According to HISS, InGa2BSb4 (space group Pm, No. 6) has a volume of 26.9 Å3/atom.
At the vdW-DF-cx level, gamma′-AlPt3 shows a volume of 14.7 Å3/atom.
According to HSE, SnPSe (space group Immm, No. 71) has a volume of 29.3 Å3/atom.
According to r2SCAN+SOC, BaRh2GeAs (space group I4mm, No. 107) has a volume of 21.6 Å3/atom.
According to HSE, SrYAl4 (space group I-4m2, No. 119) has a volume of 24.8 Å3/atom.
At the GGA-PBEsol level, Al5As2Bi3 (space group R3m) shows a volume of 28.1 Å3/atom.
At the GGA-PBEsol level, AgSO3 (space group P21/m) shows a volume of 12.4 Å3/atom.
Experiment gives unstrained GaN (P63mc) a volume of 11.52 Å³/atom (diffraction). According to BEEF-vdW, rock-salt GaN ([001] axis strained uniaxially by +2%) has a volume of 9.8 Å3/atom.
At the AM05 level, CaZnIn5 (space group P4/mmm) shows a volume of 24.4 Å3/atom.
At the PET-OMat-S (machine-learned potential) level, HfTi2Au (space group P4/mmm) shows a volume of 18.4 Å3/atom.
Experiment gives PtGe (Pnma) a volume of 16.08 Å³/atom (diffraction). At the optB88-vdW level, PtGe (space group P4/nmm) shows a volume of 17.0 Å3/atom.
Measurements on BiOBr (P4/nmm) find a volume of 20.64 Å³/atom (diffraction). According to HSE, matlockite-type BiOBr (remark: doubtful: it relaxed to a cell whose proportions differ from the given one's by over 8%) has a volume of 23.2 Å3/atom.
In the lab, AgC2N3 (Pnma) shows a volume of 14.53 Å³/atom (diffraction). According to GGA-PBEsol, AgC2N3 (space group Pnma, No. 62) has a volume of 15.3 Å3/atom.
According to OFR2, CaLiSb (space group I4/mmm, No. 139) has a volume of 25.6 Å3/atom.
At the r2SCAN+D3(BJ)-ATM level, VRhIn (space group P4/nmm) shows a volume of 16.3 Å3/atom.
At the r2SCAN+D3(BJ)-ATM level, Ga6ScAlO12 (space group R-3, No. 148) shows a volume of 10.0 Å3/atom.